r²SCAN run on K1 Na1 O6 Ta1 W1 (P4bm) finished: formation energy per atom = -2.60 eV per atom
r²SCAN run on Ga1 Ge1 Ir1 (P4mm) finished: bulk elastic modulus = 147 GPa
r²SCAN run on Pb4 Sb3 (R-3m) finished: RMS Fermi velocity v_F,rms = 8.19 10⁵ m/s, a-axis plasma frequency = 5.09 eV, b-axis plasma energy ħω_p = 5.09 eV, c-axis plasma frequency = 3.35 eV
r²SCAN run on Cu2 Hg1 S2 Si1 Te2 (100) surface (C2) (remark: may be polar) finished: surface energy σ = 0.81 J m⁻²
r²SCAN run on Ta2NbRu3 (Pmma), (011) surface finished: surface energy σ = 2.55 J m⁻²
r²SCAN+rVV10 run on ordered Ba0.8Sr0.2SnO3 (P4/mmm) finished: bulk elastic modulus = 165 GPa
r²SCAN run on TiO2 (Pbcn) finished: bulk elastic modulus = 210 GPa [measured: TiO2 (rutile, P42/mnm): bulk modulus = 211.5 GPa (adiabatic)]
r²SCAN+rVV10 run on Bi1 K1 O2 (C2/c) finished: magnetization M = 0.00 μ_B/atom
r²SCAN run on O6 Pb1 Sn1 Ti1 Zr1 (R3m) finished: rigidity modulus = 42 GPa, E = 114 GPa
r²SCANh run on lithium triniobate (P2_1/c) finished: ion-clamped dielectric constant = 4.87, lowest optical phonon frequency ω_opt(Γ) = 62 cm-1, ω_max(Γ) with LO–TO splitting = 928 cm-1
r²SCAN run on As1 Ge1 Sc1 Te4 (Pnma) finished: magnetization M = 0.00 μ_B/atom
HSE06+D3 run on tungsten(IV) selenide (P-6m2) finished: calculated minimum vertical gap between the valence and conduction bands = 2.23 eV, calculated band gap including spin-orbit coupling = 1.33 eV, crystallographic density D_x = 9.10 g/cc, ΔE vs. competing phases = 55 meV atom⁻¹ [measured: WSe2 (2H, P63/mmc): smallest direct gap = 1.71 eV (77 K, A exciton transition energy, exciton binding not added); WSe2 (P-6m2): optical gap = 1.74 eV (film, 1 layer, 12 K, micro-photoluminescence); WSe2 (hexagonal, P63/mmc): density = 9 g/cm³]